Calculated properties

GAM predicts that In3Al4AsP6 (space group R3m) has a mh* (harmonic average over directions) of 0.284 mₑ.

DFT-PBEsol predicts that ZnSe (space group P42/mnm) has a volume per atom of 23.6 Å^3/atom. Experiment gives ZnSe (F-43m) a volume of 22.76 Å³/atom (diffraction).

PET-OMat-S (machine-learned potential) predicts that monoclinic TlGeTe3 (space group P21/m) (remark: doubtful: the cell's symmetry or starting geometry may have kept it from a lower structure) has a volume per atom of 31.8 Å^3/atom.

DFT (r2SCAN) predicts that rhombohedral Pb3BeS4 (space group R-3m) has a lattice constant a of 3.946 angstrom, a unit-cell edge length c of 40.51 angstrom, a ρ_calc of 6.921 g/cc and a mean NN distance of 2.790 angstrom.

SevenNet-l3i5 (machine-learned potential) predicts that Mn2FeCoNi2 (space group P3m1) (+3% shear strain between [11-20] and [1-100]) has an energy relative to the unstrained structure of 3.380 meV per atom and a τ_shear of 3.122 GPa.

PET-MAD-S 1.6 (machine-learned potential) predicts that tetragonal Hg4S2SeTe (space group I-42m) has a Hill-averaged shear modulus GH of 13.16 GPa, a Hill-averaged Young's modulus of 36.19 GPa, a single-crystal elastic constant C11 of 57.57 GPa, a single-crystal elastic constant C12 of 43.70 GPa, a single-crystal elastic constant C13 of 43.49 GPa and a single-crystal elastic constant C33 of 56.85 GPa.

TM gives cubic PbMn7 (space group Fm-3m) a total magnetic moment per atom of 3.23 μ_B/atom.

hybrid DFT (HSE06) predicts that monoclinic TiCr2HfN2 (space group Pm) (remark: doubtful) has a calculated VBM–CBM gap of 0.00 eV.

DFT (LDA) predicts that rhombohedral Mo3V2 (space group R-3m) has an electronic DOS in a window of about ±0.2 eV centered on the Fermi energy of 0.603 states/eV per atom.

hybrid DFT (HSE06) predicts that hexagonal InNaPH (space group P63mc) has a calculated VBM–CBM gap of 2.35 eV.

r2SCAN-L predicts that BaCu2P2 (space group P4/nmm) (remark: doubtful: it includes the strain energy of another functional's geometry) has a heat of formation of -0.56 eV atom⁻¹.

SOGGA11 predicts that rock-salt tantalum mononitride has a calculated VBM–CBM gap of 0.00 eV. Experiment gives it a band gap of 0 eV (NaCl type, a metal, no gap).

r2SCAN+D3(BJ)-ATM gives C8H4Cl2N2 (space group C2/c) (at 2 GPa) a volume per atom of 10.7 Å^3/atom. Experiment gives C8H4Cl2N2 (C2/c) at ambient pressure a volume of 12.25 Å³/atom (120 K, diffraction).

DFT (r2SCAN) predicts that triclinic NaSbV4O12 (space group P-1) (+1% biaxial strain in the (001) plane) has a calculated VBM–CBM gap of 1.54 eV.

HSEsol predicts that BaAl2Sn2O8 (space group P-3) has a me* of 0.46 mₑ.

vdW-DF-cx gives tetragonal AlAg2BaTe4 (space group I-42m) (remark: doubtful: it includes the strain energy of another functional's geometry) a heat of formation of -0.59 eV atom⁻¹.